Simulation summary

cubic double perovskite MgSr<sub>2</sub>TeO<sub>6</sub> by GGA-PBE → V/N 12.9 Å^3/atom
Pd2SeTe (P-6m2), -1% biaxial strain in the (0001) plane by PET-MAD-S 1.6 (machine-learned potential) → V/N 20.2 Å^3/atom
GaInO3 (R-3c) by MACE-MPA-0 (machine-learned potential) → V/N 11.2 Å^3/atom; vs measured: GaInO3 (P63/mmc): volume 11.42 Å³/atom (diffraction)
YInAlN3 (Imm2), at 16 GPa by r²SCAN → V/N 11.1 Å^3/atom